First-principles data

Calculations on MoF5 (molybdenum pentafluoride) (space group C2/m, no. 12) with BEEF-vdW yield a volume of 15.9 Å³ per atom. As measured, MoF5 (C2/m) has a volume of 14.65 Å³/atom (diffraction).